{"formula": "AgMn2BS4", "sg": "Pmn21", "xc": "r²SCAN", "largest atomic magnetic moment [μB]": 4.10, "μ0M [T]": 0.00, "ferromagnetic stabilization energy relative to the lowest competing magnetic order [meV per magnetic atom]": -109}
{"formula": "MnCuAs", "sg": "P4/nmm", "xc": "r²SCAN", "largest atomic magnetic moment [μB]": 3.90, "μ0M [T]": 0.00, "ferromagnetic stabilization energy relative to the lowest competing magnetic order [meV per magnetic atom]": -350, "lab value": "MnCuAs (tetragonal Cu2Sb type, P4/nmm): ordered moment 3.6 μB (film, for Mn, 300 K, neutron diffraction)"}
{"formula": "hexagonal RbNiF3", "sg": "P63/mmc, hexagonal", "xc": "r2SCAN+U", "largest atomic magnetic moment [μB]": 1.74, "μ0M [T]": 0.11, "ferromagnetic stabilization energy relative to the lowest competing magnetic order [meV per magnetic atom]": -44, "lab value": "saturation magnetisation 0.125 T"}
{"formula": "CrRh2O4", "sg": "I41/amd, tetragonal", "xc": "r2SCAN+U", "largest atomic magnetic moment [μB]": 3.02, "μ0M [T]": 0.00, "ferromagnetic stabilization energy relative to the lowest competing magnetic order [meV per magnetic atom]": -16.7}
{"formula": "NpTiO5", "sg": "P2221, orthorhombic", "xc": "r2SCAN+rVV10", "largest atomic magnetic moment [μB]": 0.99, "μ0M [T]": 0.00, "ferromagnetic stabilization energy relative to the lowest competing magnetic order [meV per magnetic atom]": -6}
{"formula": "Mn3Cu3GeAs2", "sg": "P-62m, hexagonal", "xc": "r²SCAN", "largest atomic magnetic moment [μB]": 4.06, "μ0M [T]": 0.00, "absolute spin polarisation at the Fermi level [%]": 0.0, "ferromagnetic stabilization energy relative to the lowest competing magnetic order [meV per magnetic atom]": -149.8}
{"formula": "Mg3V2O5", "sg": "R3m, rhombohedral", "xc": "r2SCAN+U", "largest atomic magnetic moment [μB]": 2.20, "μ0M [T]": 0.00, "ferromagnetic stabilization energy relative to the lowest competing magnetic order [meV per magnetic atom]": -288}
{"formula": "Gd2SiO", "sg": "R-3m", "xc": "r²SCAN", "largest atomic magnetic moment [μB]": 7.01, "μ0M [T]": 0.00, "absolute spin polarisation at the Fermi level [%]": 0.0, "ferromagnetic stabilization energy relative to the lowest competing magnetic order [meV per magnetic atom]": -28}
{"formula": "MnFeSb2", "sg": "P-3m1, trigonal", "xc": "r²SCAN", "remark": "the magnetic order is undecided", "largest atomic magnetic moment [μB]": 3.87, "μ0M [T]": 0.92, "absolute spin polarisation at the Fermi level [%]": 61, "ferromagnetic stabilization energy relative to the lowest competing magnetic order [meV per magnetic atom]": 3}
{"formula": "Li3Ni4CrO8", "sg": "C2/m", "xc": "r²SCAN", "largest atomic magnetic moment [μB]": 2.11, "μ0M [T]": 0.42, "absolute spin polarisation at the Fermi level [%]": 100, "ferromagnetic stabilization energy relative to the lowest competing magnetic order [meV per magnetic atom]": -52}
{"formula": "MnRu2O6", "sg": "P42/mnm", "xc": "r2SCAN+U", "largest atomic magnetic moment [μB]": 3.17, "μ0M [T]": 0.00, "absolute spin polarisation at the Fermi level [%]": 0.0, "ferromagnetic stabilization energy relative to the lowest competing magnetic order [meV per magnetic atom]": -47}
{"formula": "TaV2O6", "sg": "P42/mnm", "xc": "r2SCAN+rVV10", "largest atomic magnetic moment [μB]": 1.19, "μ0M [T]": 0.37, "absolute spin polarisation at the Fermi level [%]": 100, "ferromagnetic stabilization energy relative to the lowest competing magnetic order [meV per magnetic atom]": 21}